{"compound": "GeSi2C2Sn", "space_group": "Cm", "method": "SevenNet-0 (machine-learned potential)", "remark": "doubtful: it relaxed to a cell whose proportions differ from the given one's by over 8%", "compression modulus [GPa]": 120}
{"compound": "TiSn3S7Se", "space_group": "Cm, no. 8", "method": "PET-OMat-S+D3(BJ) (machine-learned potential)", "compression modulus [GPa]": 38}
{"compound": "GaBAsN", "space_group": "Cm, no. 8", "method": "MACE-MPA-0 (machine-learned potential)", "compression modulus [GPa]": 93}
{"compound": "cadmium telluride (CdTe)", "method": "vdW-DF-cx", "compression modulus [GPa]": 41, "expt.": "bulk modulus 42 GPa (zincblende)"}
{"compound": "CoPtNi", "space_group": "P3m1, no. 156", "method": "DFT-PBEsol", "compression modulus [GPa]": 247}
{"compound": "AlSb", "space_group": "F-43m", "method": "DFT-PBE", "compression modulus [GPa]": 50, "expt.": "bulk modulus 58.2 GPa"}
{"compound": "ordered LiTa0.5Nb0.5O3", "space_group": "R3, no. 146", "method": "MACE-MPA-0+D3(BJ) (machine-learned potential)", "compression modulus [GPa]": 119}
{"compound": "Ti2VC3", "space_group": "Immm", "method": "GFN1-xTB (tight binding)", "compression modulus [GPa]": 260}
{"compound": "HfPbSi4N8", "space_group": "P1", "method": "SevenNet-l3i5 (machine-learned potential)", "compression modulus [GPa]": 151}
{"compound": "TiMoC", "space_group": "I-4m2, no. 119", "method": "SevenNet-0 (machine-learned potential)", "compression modulus [GPa]": 198}
{"compound": "Cd7Ag", "space_group": "Fm-3m, no. 225", "method": "PET-OMat-S (machine-learned potential)", "compression modulus [GPa]": 47}
{"compound": "Sc4Al3Ru", "space_group": "Im-3m", "method": "DFT (r2SCAN)", "compression modulus [GPa]": 100}
{"compound": "ordered ZnGa0.5In1.5O4", "space_group": "R-3m, no. 166", "method": "MACE-MPA-0+D3(BJ) (machine-learned potential)", "compression modulus [GPa]": 148}
{"compound": "Li4H4SeSO10", "space_group": "P1", "method": "MACE-MPA-0 (machine-learned potential)", "compression modulus [GPa]": 32}
{"compound": "ordered Zn0.5Cd0.5SnAsP", "space_group": "P1, no. 1", "method": "PET-OMat-S (machine-learned potential)", "compression modulus [GPa]": 53}
{"compound": "ordered Mg0.5Zn0.5SnO3", "space_group": "R3, no. 146", "method": "MACE-MPA-0 (machine-learned potential)", "compression modulus [GPa]": 147}
{"compound": "molybdenum tetraboride (MoB4)", "space_group": "Immm, no. 71", "method": "PET-OMAD-S (machine-learned potential)", "compression modulus [GPa]": 272}
{"compound": "CdZnGeO4", "space_group": "Pmma", "method": "MACE-MPA-0+D3(BJ) (machine-learned potential)", "compression modulus [GPa]": 148}
{"compound": "Zr3Si3N8", "space_group": "R3, no. 146", "method": "PET-OMat-S (machine-learned potential)", "compression modulus [GPa]": 148}
{"compound": "AgCuAs2S2", "space_group": "Pmn21, no. 31", "method": "PET-OMAD-S (machine-learned potential)", "compression modulus [GPa]": 65}
{"compound": "ordered Ga0.5Al0.5N", "space_group": "P3m1, no. 156", "method": "SevenNet-0+D3(BJ) (machine-learned potential)", "compression modulus [GPa]": 195}
{"compound": "ordered Si2Sn0.5Ge0.5C", "space_group": "Pm, no. 6", "method": "MACE-MPA-0 (machine-learned potential)", "compression modulus [GPa]": 98}
{"compound": "ordered In0.2Al0.8P0.6As0.4", "space_group": "Cm, no. 8", "method": "PET-OMat-S (machine-learned potential)", "compression modulus [GPa]": 71}
{"compound": "AgHg3Li12", "space_group": "Pm-3m, no. 221", "method": "SevenNet-l3i5 (machine-learned potential)", "compression modulus [GPa]": 21}
{"compound": "CdHgSSe", "space_group": "P3m1", "method": "DFT (LDA)", "compression modulus [GPa]": 63}
{"compound": "ordered Hf0.25Ti0.75Si0.75Ge0.25", "space_group": "Pm, no. 6", "method": "PET-OMAD-S (machine-learned potential)", "compression modulus [GPa]": 141}
{"compound": "ordered InP0.6As0.4", "space_group": "Cm, no. 8", "method": "GFN1-xTB (tight binding)", "compression modulus [GPa]": 61}
{"compound": "Ca2SiCO6", "space_group": "R32, no. 155", "method": "MACE-MPA-0 (machine-learned potential)", "compression modulus [GPa]": 65}
{"compound": "ordered Na0.75Li0.25Br0.5Cl0.5", "space_group": "Cmm2, no. 35", "method": "PET-OMat-S (machine-learned potential)", "compression modulus [GPa]": 16}
{"compound": "Sc5InN6", "space_group": "C2/m, no. 12", "method": "PET-MAD-S 1.6 (machine-learned potential)", "compression modulus [GPa]": 192}
{"compound": "Co4Al3Ga", "space_group": "Im-3m", "method": "DFT-PBE", "compression modulus [GPa]": 180}
{"compound": "Nb2MoN3", "space_group": "Cmcm", "method": "PET-MAD-S 1.6 (machine-learned potential)", "compression modulus [GPa]": 257}